Simulation summary

## CdTi2C (space group R3m)
DFT-HSE06 results
mean atomic volume: 14.9 Å³/atom

## Ag2SCl6 (space group C2/m, no. 12)
DFT-PBEsol results
mean atomic volume: 22.5 Å³/atom

## SiC (space group Imm2), +1.5% biaxial strain in the (001) plane
DFT (LDA) results
mean atomic volume: 11.4 Å³/atom
experimental value: unstrained SiC (R3m): volume = 10.33 Å³/atom (diffraction)

## Ca2Cu2PAs (space group P-6m2, no. 187)
r2SCAN+SOC results
mean atomic volume: 19.1 Å³/atom

## barium titanium phosphide (BaTi2P2) (space group I4/mmm, no. 139)
DFT (LDA) results
mean atomic volume: 20.6 Å³/atom

## tantalum niobium arsenide (TaNbAs4) (space group Cm, no. 8), uniaxial strain ε = +1.5% along [001]
GAM results
mean atomic volume: 18.1 Å³/atom

## cesium strontium cadmium sulfide (Cs2SrCd2S4) (space group C2/m, no. 12)
DFT-PBEsol results
mean atomic volume: 29.3 Å³/atom

## lanthanum niobium sulfide (LaNbS4) (space group C2/c, no. 15)
PET-MAD-S 1.6 (machine-learned potential) results
mean atomic volume: 23.6 Å³/atom

## Ti2Si (space group I4/mcm)
DFT-HSE06 results
mean atomic volume: 15.3 Å³/atom

## RbNa2As (space group R-3m)
BEEF-vdW results
mean atomic volume: 33.7 Å³/atom

## Ba2CuO2F (space group R-3m), +2% biaxial strain in the (0001) plane
DFT-r2SCAN results
mean atomic volume: 21.6 Å³/atom

## AlB2P3 (space group P3m1, no. 156), at 5 GPa
PET-MAD-S 1.6 (machine-learned potential) results
mean atomic volume: 13.7 Å³/atom

## zirconium molybdenum silicide (ZrMoSi2) (space group Pmm2, no. 25)
DFT-PBEsol results
mean atomic volume: 16.1 Å³/atom

## MgGa2O4 (magnesium gallate) (space group R3m, no. 160)
DFT-r2SCAN results
mean atomic volume: 10.2 Å³/atom

## Ni2CuAl (space group I4/mmm)
rev-vdW-DF2 results
mean atomic volume: 11.5 Å³/atom

## barium lithium zinc germanide (Ba4LiZn3Ge4) (space group I-42m, no. 121)
HSEsol results
mean atomic volume: 25.9 Å³/atom